Calculated properties

tetragonal PrAgO (space group P4/nmm, no. 129) was studied in MACE-MPA-0 (machine-learned potential), where its formation energy from the elements equals -1.99 eV atom⁻¹.

Within optB88-vdW, Ti2PtAl5 (space group Cmmm) is found to have a formation energy from the elements of -0.65 eV atom⁻¹.

LiYSSe (space group R3m) was studied in SevenNet-0+D3(BJ) (machine-learned potential), where its formation energy from the elements equals -1.88 eV atom⁻¹.

Within AM05, tetragonal WNi3In2 (space group P4/mmm, no. 123) is found to have a formation energy from the elements of -0.01 eV atom⁻¹.

monoclinic TaSi4C3Ge2 (space group Cm, no. 8) was studied in PET-OMAD-S (machine-learned potential), where its formation energy from the elements equals 0.22 eV atom⁻¹.

rhombohedral Y5B (space group R-3m, no. 166) was studied in HSE06 hybrid DFT, where its formation energy from the elements equals 0.05 eV atom⁻¹.

Within r2SCAN meta-GGA, orthorhombic ZrTa2Ge2Si4 (space group C222, no. 21) is found to have a formation energy from the elements of -0.41 eV atom⁻¹.

Within MACE-MPA-0 (machine-learned potential), monoclinic W5Mo3 (space group Pm, no. 6) is found to have a formation energy from the elements of 0.15 eV atom⁻¹.

Within MACE-MPA-0 (machine-learned potential), tetragonal CuAg (space group I41/amd, no. 141) is found to have a formation energy from the elements of 0.11 eV atom⁻¹.

Within MACE-MPA-0 (machine-learned potential), trigonal TiHf3Mo2C3 (space group P3m1, no. 156) is found to have a formation energy from the elements of -0.50 eV atom⁻¹.

tetragonal Ag2InGaTe4 (space group I-42m, no. 121) was studied in DFT (PBEsol), where its formation energy from the elements equals -0.21 eV atom⁻¹.

PdNiGeSi (space group Pmc21) was studied in OFR2, where its formation energy from the elements equals -0.41 eV atom⁻¹.

cubic LiYAuAl (space group F-43m, no. 216) was studied in MACE-MPA-0 (machine-learned potential), where its formation energy from the elements equals -0.58 eV atom⁻¹.

orthorhombic HfNb2TaC4 (space group Pmmm, no. 47) was studied in PET-MAD-S 1.6 (machine-learned potential), where its formation energy from the elements equals -0.83 eV atom⁻¹.

Within BEEF-vdW, monoclinic Ni8AgAu (space group P2/m, no. 10) is found to have a formation energy from the elements of 0.16 eV atom⁻¹.

Within TM, Ac4AsPH4Br2 (space group C2/m) is found to have a formation energy from the elements of -1.37 eV atom⁻¹.

rhombohedral ZrTi3F8 (space group R3m, no. 160) was studied in r2SCAN+D3(BJ), where its formation energy from the elements equals -3.12 eV atom⁻¹.

tetragonal Ni4NbV3 (space group I4/mmm, no. 139) was studied in RPA@r2SCAN, where its formation energy from the elements equals -0.11 eV atom⁻¹.

TiMo4 (space group R-3m) was studied in PET-OMat-S (machine-learned potential), where its formation energy from the elements equals -0.13 eV atom⁻¹.

As measured, Sc2Co (I4/mcm) has a formation enthalpy of -80.2 kJ/mol, or -0.277 eV per atom (give or take 0.02, by direct synthesis calorimetry). Within HSE06 hybrid DFT, tetragonal Sc2Co (space group I4/mcm, no. 140) is found to have a formation energy from the elements of -0.06 eV atom⁻¹.

tetragonal BaHgSbH (space group P4/nmm, no. 129) was studied in mBEEF, where its formation energy from the elements equals -0.58 eV atom⁻¹.

monoclinic Mg4NbS3O2 (space group Cm, no. 8) was studied in MACE-MPA-0 (machine-learned potential), where its formation energy from the elements equals -1.47 eV atom⁻¹.

Within SOGGA, monoclinic Pb4Zn2Se3Te3 (space group Cm, no. 8) is found to have a formation energy from the elements of -0.33 eV atom⁻¹.

Ca3Sn2PbTe6 (space group C2/m) was studied in r2SCAN meta-GGA, where its formation energy from the elements equals -1.13 eV atom⁻¹.

Within rVV10, PSI (space group C2/m) is found to have a formation energy from the elements of -0.27 eV atom⁻¹.

Within SCAN+rVV10, Mg6Ir2Au (space group P-3m1) is found to have a formation energy from the elements of -0.43 eV atom⁻¹.

Within r2SCAN+rVV10, hexagonal NbAuAl (space group P63/mmc, no. 194) (remark: doubtful: it includes the strain energy of another functional's geometry) is found to have a formation energy from the elements of -0.33 eV atom⁻¹.

tetragonal MgAuZn2 (space group P4/mmm, no. 123) was studied in vdW-DF-cx, where its formation energy from the elements equals -0.25 eV atom⁻¹.

monoclinic Ba2MgIn3 (space group Cm, no. 8) was studied in mBEEF (remark: doubtful: it includes the strain energy of another functional's geometry), where its formation energy from the elements equals -0.52 eV atom⁻¹.

Within HSE06+D3(BJ), rhombohedral Sc2GeS4 (space group R-3m, no. 166) is found to have a formation energy from the elements of -1.00 eV atom⁻¹.

Within vdW-DF3-opt2, rhombohedral Ba4N2HBr (space group R-3m, no. 166) is found to have a formation energy from the elements of -1.05 eV atom⁻¹.

Within DFT (PBEsol), orthorhombic Cd3Zn2Se4Te (space group Imm2, no. 44) is found to have a formation energy from the elements of -0.54 eV atom⁻¹.